Computed values

crystal & space group & system & functional & volume [Å3/atom] & experiment \\
\hline
cesium magnesium titanium telluride Cs2MgTiTe4 & #121 & - & rMS-RPBEl & 42.9 & - \\
intermetallic AgCu5 & #47 & - & DFT (PBEsol) & 12.3 & - \\
tantalum sulfide TaS2 & #166 & -0.8% axial strain in the [1-100] direction & DFT (LDA) & 18.4 & unstrained TaS2 (Fmm2): volume 35.06 Å³/atom (diffraction) \\
Ca6S5Se & C2/m & - & MACE-MPA-0 (machine-learned potential) & 23.9 & - \\
silver copper aluminum selenide AgCuAl2Se4 & #121 & - & PET-OMat-S+D3(BJ) (machine-learned potential) & 22.7 & - \\
strontium copper phosphide SrCuP & #194 & - & optB88-vdW & 21.0 & - \\
TlAlPAs & #115 & - & rMS-RPBEl & 25.4 & - \\
hafnium zirconium hydride Hf3ZrH8 & #139 & - & DFT (LDA) & 8.4 & - \\
ScLiSSe & #160 & - & LAK & 21.8 & - \\
copper bismuth zirconium sulfide CuBiZrS4 & #74 & at p = 1 GPa & DFT (r2SCAN) & 22.0 & - \\
lithium antimonide Li3Sb & #223 & - & revTPSS & 18.0 & Li3Sb (Fm-3m): volume 17.75 Å³/atom (diffraction) \\
intermetallic NiAl3 & #12 & -1% axial strain in the [100] direction & PET-OMAD-S (machine-learned potential) & 13.8 & - \\
YSc5Se3S3 & Cm & - & r2SCAN+rVV10 & 19.5 & - \\
strontium platinum germanide SrPtGe3 & #107 & +2.4% axial strain in the [001] direction & DFT (r2SCAN) & 20.7 & - \\
fcc V & - & - & SCAN & 13.6 & V (Im-3m): volume 13.82 Å³/atom (diffraction) \\
In4NPAs2 & #160 & -2% axial strain in the [1-100] direction & DFT (PBEsol) & 23.9 & - \\
intermetallic RhPd & #187 & - & DFT (LDA) & 13.8 & - \\
scandium indium aluminum nitride ScInAl2N4 & #115 & - & DFT (PBEsol) & 12.5 & - \\
intermetallic Pt4Ta3Nb & #139 & - & optPBE-vdW & 16.6 & - \\
intermetallic SrCu & #166 & - & optB88-vdW & 31.2 & - \\
intermetallic Pt3CuAl2 & #123 & - & DFT (r2SCAN) & 14.0 & - \\
Ba2BiSbO6 & #148 & - & DFT (LDA) & 15.2 & volume 15.66 Å³/atom (diffraction) \\
cesium potassium palladium chloride CsKPdCl4 & #47 & (001) plane strained biaxially by -1.5% & DFT (r2SCAN) & 32.7 & - \\
lead oxide PbO2 & #12 & at p = 12 GPa & r2SCAN+SOC & 11.7 & PbO2 (P42/mnm) at ambient pressure: volume 13.88 Å³/atom (diffraction) \\